compound	symmetry	system	method	remark	result	experimental value
Cd3Be5Te8	R3m	-	BEEF-vdW	-	directionally averaged hole effective mass (harmonic mean) 0.382 m₀	-
CuNi6Pt	P4/mmm, tetragonal	-	r2SCAN+rVV10	-	density of states within about 0.2 eV of the Fermi energy 0.938 states/eV per atom; spin polarization around the Fermi energy -67.06 %; largest local magnetic moment (spin contribution) 0.770 μ_B	-
tetrabromomethane phase II	-	-	rev-vdW-DF2	-	volume 29.9 Å^3/atom	volume 31.88 Å³/atom (diffraction)
Ta4Nb3	I4/mmm	-	PET-OMat-S (machine-learned potential)	without LO-TO splitting	ω_max(Γ) 187 cm^-1	-
calcium dihydride	Fm-3m, cubic	started as fluorite	r²SCAN	-	crystal density 1.755 g cm⁻³; mean NN distance 2.347 Å; a-axis lattice constant 5.421 Å; closest interatomic contact involving calcium 2.347 Å	CaH2 (Pnma): density 1.9 g/cm³ (298 K)
delta′-niobium mononitride	P6_3/mmc, hexagonal	-1.5% uniaxial strain along [11-20]	r²SCAN	-	volume 10.6 Å^3/atom	unstrained NbN (P63/mmc): volume 10.55 Å³/atom (diffraction)
In2O3	Cmc21	-3% biaxial strain in the (001) plane	r²SCAN	doubtful	directionally averaged hole effective mass (harmonic mean) 2.250 m₀	-
BaCa3Se4	Cmmm	on the lattice of BaCa3S4	GGA-PBEsol	-	Voigt–Reuss–Hill shear modulus 36.81 GPa; isotropic Young's modulus in the Voigt–Reuss–Hill (VRH) scheme 95.26 GPa; Poisson's ratio (Voigt–Reuss–Hill average) 0.294; isotropic aggregate VP 5.124 km/s; polycrystalline transverse sound velocity 2.768 km/s	-
PbIn3Ru2	Pmna, orthorhombic	-	HSE	-	density of states within about 0.4 eV of the Fermi energy 0.439 states/eV per atom	-
tantalum(II) oxide	P4/nmm, tetragonal	-	r²SCAN	-	enthalpy of formation -1.83 eV atom⁻¹	-
Li2RaGeSe4	I-42m	-	PET-MAD-S 1.6 (machine-learned potential)	-	compression modulus 40 GPa	-
cubic Laves phase PbAu2	-	-1% biaxial strain in the (001) plane	EAM (force field)	-	lowest zone-centre optic mode frequency (negative when imaginary) 44.97 cm^-1	-
FeMg3O4	Cmmm, orthorhombic	-	HSE	not the ground state	crystal density 4.208 g cm⁻³; mean NN distance 2.098 Å; a-axis lattice constant 5.953 Å; unit-cell parameter b 8.532 Å; c-axis length 2.995 Å; mean distance d_avg of the 6 nearest atoms from the Fe site 2.145 Å	-
Ga2MgSe2S2	C2, monoclinic	-	GGA-PBEsol	-	lowest zone-centre optic mode frequency (negative when imaginary) 89.12 cm^-1; one-third of the trace of the high-frequency dielectric tensor 6.240; isotropically averaged refractive index n(λ → ∞) 2.498	-
Ga5PAs3Sb	Imm2, orthorhombic	-	PET-OMAD-S (machine-learned potential)	-	Voigt–Reuss–Hill shear modulus 35.89 GPa; isotropic Young's modulus in the Voigt–Reuss–Hill (VRH) scheme 90.49 GPa; Poisson's ratio (Voigt–Reuss–Hill average) 0.261; Vickers hardness (empirical model) 5.420 GPa; isotropic aggregate VP 4.621 km/s; polycrystalline transverse sound velocity 2.630 km/s	-
Au3Ta	Pm-3m, cubic	-	PET-OMat-S (machine-learned potential)	-	volume 18.2 Å^3/atom	-